Simulation summary

Sr2Ni4Mg3Zn3 in P6/mmm, #191; DFT (PBEsol); bulk modulus K 67 GPa
BiY2FeO6 in R3, #146; DFT (PBEsol) (remark: not the ground state); bulk modulus K 138 GPa
Zr2BiAs in R-3m, #166; hybrid DFT (HSE06); bulk modulus K 104 GPa
Ti2MnIr2PdMg2 in P-4m2, #115; PET-OMat-S (machine-learned potential); bulk modulus K 121 GPa
Ba2PtCoSb2 in P-6m2, #187; DFT (PBEsol); bulk modulus K 59 GPa
Ag2MnSeO6 in R3; SevenNet-0+D3(BJ) (machine-learned potential); bulk modulus K 98 GPa
Hf5C4O in Immm, #71; DFT (r2SCAN); bulk modulus K 239 GPa
Mn3Sn in Pm-3n, #223, on the lattice of V3Sn; DFT (r2SCAN); bulk modulus K 134 GPa; vs expt.: unstrained Mn3Sn (hexagonal kagome, antiferromagnetic, P63/mmc): bulk modulus = 64.5 GPa (single crystal, 300 K, resonant ultrasound spectroscopy)
ordered Hg0.5Cd0.5Te in P-4m2, #115; DFT (PBEsol); bulk modulus K 42 GPa
GaAl4PAs4 in Imm2, #44; PET-OMAD-S (machine-learned potential); bulk modulus K 69 GPa
Sc2Al2GaN5 in R-3m, #166; PET-OMat-S (machine-learned potential); bulk modulus K 213 GPa
ZnTe in R3m, #160; PET-OMat-S (machine-learned potential); bulk modulus K 41 GPa; vs expt.: ZnTe (F-43m): bulk modulus = 50 GPa
CdHg3BeTe5 in R3m, #160; MACE-MPA-0+D3(BJ) (machine-learned potential); bulk modulus K 43 GPa
IBrCl2 in P-1, #2; rVV10; bulk modulus K 14 GPa
PdZn in Pmmn, #59; hybrid DFT (HSE06); bulk modulus K 122 GPa
Ca4MgIn3 in R-3m; PET-OMat-S (machine-learned potential); bulk modulus K 32 GPa
Sr4MgZn3Ge4 in C2/c, #15; DFT (PBEsol); bulk modulus K 47 GPa
MnNiSb2 in P-3m1, #164; PET-OMat-S (machine-learned potential) (remark: not the ground state); bulk modulus K 65 GPa
RuGe in P6/mmm, #191, on the lattice of FeGe; DFT (r2SCAN); bulk modulus K 301 GPa
V4MoGe3 in I4/mcm, #140; PET-MAD-S 1.6 (machine-learned potential); bulk modulus K 174 GPa
ordered ScSe0.2S0.8 in Immm, #71; DFT (PBEsol); bulk modulus K 106 GPa
NbPt in Pmma; DFT (PBEsol); bulk modulus K 256 GPa
HgGe3C2 in P3m1, #156; PET-MAD-S 1.6 (machine-learned potential); bulk modulus K 101 GPa
YAuGa in C2/m, #12; DFT (PBEsol); bulk modulus K 103 GPa